## monoclinic Al3PAsSb (space group Cm, no. 8)
HSE results
theoretical bandgap: 1.50 eV

## trigonal Ca3Sn2Cu2As4 (space group P-3m1, no. 164)
PET-OMAD-S (machine-learned potential) results
volume: 22.7 A^3/atom

## tetragonal Ba4Mg4Cu3Ag (space group I4mm, no. 107)
GGA-PBEsol results
longitudinal sound velocity v_l (polycrystalline): 2.683 km/s
transverse elastic wave velocity in the polycrystal: 1.430 km/s
θ_D from elastic constants: 155.4 K

## hexagonal Zr3Pt2PdZn3 (space group P-62m, no. 189)
GGA-PBEsol results
lowest ω_opt(Γ) (< 0 if imaginary): 97.46 cm⁻¹

## ScAgS2 (space group P3m1)
GGA-PBEsol results
directional harmonic mean hole mass ⟨1/m_h*⟩⁻¹: 0.435 mₑ
Voigt–Reuss–Hill shear modulus: 21.68 GPa
Young's modulus (Voigt–Reuss–Hill average): 59.64 GPa
second-order elastic constant C11: 115.0 GPa
second-order elastic constant C12: 53.79 GPa

## monoclinic Ga2S2Se (space group Cc, no. 9), ε_biax = -2% in the (001) plane
Hartree-Fock results
total energy per atom referenced to zero strain: 4.220 meV atom⁻¹
average in-plane stress (tensile positive): -1.382 GPa

## tetragonal SrLaGe4 (space group I-4m2, no. 119)
r²SCAN results
phonon-limited basal-plane resistivity at 300 K: 77.25 micro-ohm cm
c-axis electron-phonon resistivity at 300 K: 105.0 micro-ohm cm
electron-phonon coupling constant λ: 0.948
300 K electron mean free path: 3.210 nm

## hexagonal CuAuAl2O4 (space group P-6m2, no. 187), m/n superlattice, m = 1, n = 1
GAM results
formation energy from the elements: -1.52 eV/atom

## trigonal BaAl2ZrO6 (space group P-3m1, no. 164)
GGA-PBEsol results
conduction-band effective mass: 1.58 mₑ

## cubic Mg2PtAg (space group Fm-3m, no. 225)
rSCAN results
theoretical bandgap: 0.00 eV

## monoclinic BaAu2Bi2 (space group P21/m, no. 11), at the lattice parameters of BaAu2Sb2
HSE results
DOS within ~0.2 eV of E_F: 0.286 states/eV per atom

## orthorhombic MoAu (space group Cmme, no. 67)
BLYP results
DOS within ~0.2 eV of E_F: 0.717 states/eV per atom
mean Fermi speed: 5.008 10⁵ m/s

## MgTaRu2 (space group Fm-3m)
HSE results
lowest ω_opt(Γ) (< 0 if imaginary): 153.2 cm⁻¹

## orthorhombic YAuAg (space group Cmcm, no. 63)
GGA-PBEsol results
DOS within ~0.2 eV of E_F: 0.576 states/eV per atom
Voigt–Reuss–Hill shear modulus: 33.47 GPa
Young's modulus (Voigt–Reuss–Hill average): 90.49 GPa
free-carrier plasma energy averaged over all directions: 4.593 eV
product of resistivity and electron mean free path, averaged over directions: 13.84 10⁻¹⁶ Ω m²
Poisson's ratio ν_H in the Hill approximation: 0.352

## monoclinic HfGe3O8 (space group P2/m, no. 10)
HSE results
theoretical E_g^dir: 3.441 eV

## orthorhombic NbVAu8 (space group Cmmm, no. 65)
GGA-PBEsol results
remark: without LO-TO splitting
ω_max(Γ): 225 cm⁻¹

## hexagonal Hf4ZnAlN2 (space group P-6m2, no. 187)
HISS+SOC results
DOS within ~0.2 eV of E_F: 0.220 states/eV per atom

## Sc4YAlN6 (space group Amm2)
r²SCAN results
volume: 11.6 A^3/atom

## rhombohedral Cd5S3SeTe (space group R3m, no. 160)
HSE results
theoretical bandgap: 0.69 eV

## rhombohedral Cd5Sn3Se8 (space group R-3m, no. 166), ε_biax = +1.5% in the (0001) plane
r²SCAN results
(0001) out-of-plane strain: -1.529 %

## AlB2-type tantalum diboride, ε_biax = +2.4% in the (10-10) plane
vdW-DF-cx results
volume: 9.5 A^3/atom
expt.: unstrained TaB2 (P6/mmm): volume = 8.98 Å³/atom (diffraction)

## orthorhombic lutetium oxyfluoride (space group Pnma, no. 62)
PET-OMAD-S (machine-learned potential) results
remark: doubtful: it relaxed to a cell whose proportions differ from the given one's by over 8%
Voigt–Reuss–Hill shear modulus: 73.73 GPa
Young's modulus (Voigt–Reuss–Hill average): 183.5 GPa
Poisson's ratio ν_H in the Hill approximation: 0.244
longitudinal sound velocity v_l (polycrystalline): 4.915 km/s
transverse elastic wave velocity in the polycrystal: 2.859 km/s
θ_D from elastic constants: 402.8 K

## orthorhombic Sc3Te (space group Cmcm, no. 63), at the lattice parameters of Sc3Se
DFT-LDA results
theoretical bandgap: 0.00 eV

## cubic Sr2RuAlO6 (space group Fm-3m, no. 225), ε_biax = +1% in the (001) plane
HSE results
remark: not the ground state; without LO-TO splitting
ω_max(Γ): 829 cm⁻¹